Task: estimate the PBE result for Hf3ZrO8 [Pmm2] (+1.6% biaxial strain in the (001) plane).
Answer: lattice constant a 3.655 Å, lattice constant b 7.308 Å, lattice constant c 5.210 Å, density 9.003 g/cm³, mean distance to the nearest neighbour 2.081 Å and shortest distance from Zr to its first shell of neighbours 2.092 Å

Task: estimate the PBEsol result for CuRbO [No. 139].
Answer: volume 21.2 Å³/atom
Experiment gives CuRbO (I4/mmm) a volume of 22.04 Å³/atom (diffraction).

Task: estimate the GFN1-xTB (tight binding) result for ordered Sn0.5Si1.5GeC [No. 25] (biaxially strained by +2% in the (001) plane) (remark: doubtful: it relaxed to a cell whose proportions differ from the given one's by over 8%).
Answer: density of states within about 0.2 eV of the Fermi level 0.198 states/eV per atom, energy relative to the unstrained cell 6.663 meV/atom and mean in-plane stress, positive in tension 3.207 GPa

Task: estimate the PBEsol result for face-centered cubic palladium.
Answer: volume 14.6 Å³/atom
Experimentally, it has a volume of 14.71 Å³/atom (diffraction).

Q: What does r2SCAN give for Ga7N4As3 [No. 160] (remark: doubtful: it includes the strain energy of another functional's geometry)?
A: The energy of formation is -0.19 eV/atom.

Task: estimate the r2SCAN result for ordered Si0.5Ge2.5P4 [No. 6].
Answer: volume 22.7 Å³/atom

Q: What does PBE give for Ca4RbAsO3 [No. 187] (at the lattice parameters of KCa4AsO3)?
A: The calculated band gap is 1.38 eV.

Task: estimate the MACE-MPA-0 (machine-learned potential) result for ordered CrSe0.5Te0.5 [No. 31].
Answer: bulk modulus 52 GPa

Q: What does r2SCAN give for InGaNSb [P3m1]?
A: The density of states within about 0.2 eV of the Fermi level is 0.260 states/eV per atom.

Q: What does r2SCAN give for NiAs-type chromium antimonide [No. 194] (initial space group P63/mmc)?
A: The net moment is 1.54 μB/atom.

Q: What does PET-MAD-S 1.6 (machine-learned potential) give for GePb3C4 [No. 160]?
A: The elastic constant C11 is 140.2 GPa, the elastic constant C12 is 113.5 GPa, the elastic constant C13 is 12.30 GPa, the elastic constant C33 is 59.90 GPa and the elastic constant C44 is -0.76 GPa.

Q: What does HSE06@PBE give for Mg6CdZnSe8 [C2/m]?
A: The calculated smallest direct gap is 1.414 eV.

Task: estimate the PET-OMat-S (machine-learned potential) result for NiCu2Al3 [P4/mmm] (remark: without LO-TO splitting).
Answer: top optical phonon 347 cm-1

Q: What does LDA (VWN) give for Al2InP3 [No. 156]?
A: The mean electron mass is 0.34 m_e.

Task: estimate the MACE-MPA-0+D3(BJ) (machine-learned potential) result for BaO6BrCl [Cc] (+0.8% biaxial strain in the (010) plane).
Answer: volume 18.0 Å³/atom

Q: What does rSCAN give for δ2-molybdenum mononitride?
A: The density of states within about 0.2 eV of the Fermi level is 0.437 states/eV per atom and the mean Fermi velocity is 7.345 10⁵ m/s.

Q: What does PBEsol+SOC give for BiAuLi2 [No. 216] (remark: doubtful: the k-mesh, or the interpolation on it, may be too coarse)?
A: The density of states within about 0.2 eV of the Fermi level is 0.091 states/eV per atom.

Q: What does PET-MAD-S 1.6 (machine-learned potential) give for SbGa3N4 [Pm] (remark: without LO-TO splitting)?
A: The top optical phonon is 760 cm-1.

Task: estimate the LDA result for an atomically thin sheet of VTiS4 (at the lattice parameters of HfVS4).
Answer: net moment 0.17 μB/atom

Task: estimate the HSEsol+SOC result for ordered Sc0.5Al0.5N [No. 166].
Answer: calculated band gap 1.83 eV

Q: What does PBEsol give for fluorite-type lead fluoride?
A: The mean electron mass is 0.68 m_e.

Task: estimate the PBEsol result for NiPtCoMn [No. 25] (biaxially strained by -0.5% in the (100) plane).
Answer: volume 12.2 Å³/atom

Task: estimate the SevenNet-l3i5 (machine-learned potential) result for WTa3C4 [No. 15].
Answer: energy of formation -0.42 eV/atom

Q: What does PBE give for TaW2N3 [P-6m2] (+2% biaxial strain in the (0001) plane)?
A: The calculated band gap is 0.00 eV.

Task: estimate the PBE result for NiPdPtFe [No. 10].
Answer: density of states within about 0.2 eV of the Fermi level 1.119 states/eV per atom, mean Fermi velocity 2.814 10⁵ m/s, spin polarisation near the Fermi level -66.84 % and largest spin moment on one atom 3.171 μB

Task: estimate the MACE-MPA-0+D3(BJ) (machine-learned potential) result for ScGaO3 [No. 161].
Answer: energy of formation -2.89 eV/atom

Q: What does r2SCAN+rVV10 give for ZrCdO2Br2 [No. 99] (pressure: 2 GPa)?
A: The volume is 18.0 Å³/atom.

Task: estimate the GW (G₀W₀@PBE) result for ordered CaTe0.75Se0.25 [No. 221].
Answer: calculated band gap 2.83 eV

Q: What does PBEsol give for AlGa2P3 [No. 156] (biaxially strained by +1.2% in the (0001) plane)?
A: The strain normal to the (0001) plane is -0.576 %.

Task: estimate the PBE0@PBE result for aluminum selenide [No. 9].
Answer: calculated smallest direct gap 3.577 eV
In the lab, it shows a band gap of 3.1 eV.

Q: What does PBE give for Ti4C3N [Pm-3m] (-1.5% uniaxial strain along [001])?
A: The density of states within about 0.2 eV of the Fermi level is 0.218 states/eV per atom.

Task: estimate the MACE-MPA-0 (machine-learned potential) result for rock-salt LaSe [Fm-3m].
Answer: volume 28.4 Å³/atom
In the lab, LaSe (Fm-3m) shows a volume of 27.65 Å³/atom (diffraction).